DFT results

| Formula | Space group | Case | lab value | Method | Remark | Result |
|---|---|---|---|---|---|---|
| rubidium copper trichloride (RbCuCl3) | C2/c, no. 15 | - | - | B1WC | - | theoretical widest gap near the Fermi level 3.061 eV; theoretical gap between filled and empty levels 2.117 eV; largest spin moment on one atom 0.575 μB |
| GeSi11 | C222 | As substituting for Ge, 1 in 4 | - | GFN1-xTB (tight binding) | - | theoretical widest gap near the Fermi level 0.432 eV; theoretical gap between filled and empty levels 0.000 eV |
| cadmium germanium phosphide chalcopyrite | - | iron on the cadmium site (Fe_Cd), 1 in 8 | undoped CdGeP2 (I-42d): band gap 1.72 eV | r²SCAN+rVV10 | - | theoretical widest gap near the Fermi level 0.541 eV; theoretical gap between filled and empty levels 0.541 eV |
| ordered PbSe0.375Te0.625 | Pmm2, no. 25 | neutral selenium vacancy (V_Se) (site 3 of 3), 32-atom cell | - | r²SCAN+rVV10 | - | theoretical widest gap near the Fermi level 0.380 eV |
| Si2SSe3 | Cm | Sb substituting for Si, 12.5% Sb | - | HSE06+D3(BJ) | doubtful: the cells may be in different spin or electronic states, so their differences needn't come from the stated change | theoretical widest gap near the Fermi level 1.069 eV; theoretical gap between filled and empty levels 0.000 eV |
| Al2GaIn3N6 | R3, no. 146 | boron on the gallium site (B_Ga), 1 in 4 | - | rev-vdW-DF2 | - | theoretical widest gap near the Fermi level 0.812 eV; theoretical gap between filled and empty levels 0.812 eV |
| InAlTe3 | Cc | - | - | r²SCAN+D3(BJ)-ATM | - | theoretical widest gap near the Fermi level 1.224 eV; theoretical gap between filled and empty levels 1.224 eV |
| ordered Cd0.75Hg0.25S | P-43m, no. 215 | - | - | HSE | - | theoretical widest gap near the Fermi level 1.645 eV; theoretical gap between filled and empty levels 1.645 eV |
| ordered Cd0.8Zn0.2S0.2Te0.8 | R3m, no. 160 | - | - | DD-r²SCANH | - | theoretical widest gap near the Fermi level 1.451 eV; theoretical gap between filled and empty levels 1.451 eV |
| GaTaO4 | Cmmm | F substituting for O (next to 1 Ga and 2 Ta), 1 in 16 | undoped GaTaO4 (P2/c): band gap 4.61 eV (powder, diffuse reflectance) | HSE | - | theoretical widest gap near the Fermi level 2.567 eV; theoretical gap between filled and empty levels 1.018 eV; net spin moment of the cell 1 μB; largest spin moment on one atom 0.209 μB |
| Cu2HgSiS4 | Pmn21 | Ru substituting for Si, 1 in 4 | - | GGA-PBEsol | - | theoretical widest gap near the Fermi level 0.333 eV; theoretical gap between filled and empty levels 0.333 eV |
| antifluorite dimagnesium carbide | - | - | - | GW (G0W0@HSE06) | - | theoretical widest gap near the Fermi level 1.260 eV; theoretical gap between filled and empty levels 1.260 eV |
| AgNa2AsS4 | I-4, no. 82 | - | - | TPSS | - | theoretical widest gap near the Fermi level 1.383 eV; theoretical gap between filled and empty levels 1.383 eV |
| ordered Mg0.75Cd0.125Zn0.125O | Cmmm, no. 65 | antimony on the magnesium site (Sb_Mg) (site 2 of 2), 1 in 12 | - | HSE | - | theoretical widest gap near the Fermi level 1.676 eV; theoretical gap between filled and empty levels 0.000 eV |
| Al2SSe2 | Imm2 | neutral S interstitial, 45-atom cell | - | CAM-B3LYP | - | theoretical widest gap near the Fermi level 5.827 eV; theoretical gap between filled and empty levels 5.827 eV |
| wolframite-type magnesium tungstate | P2/c, no. 13 | - | band gap 4.06 eV (wolframite, direct, optical absorption) | DD-r²SCANH | - | theoretical widest gap near the Fermi level 5.971 eV; theoretical gap between filled and empty levels 5.971 eV |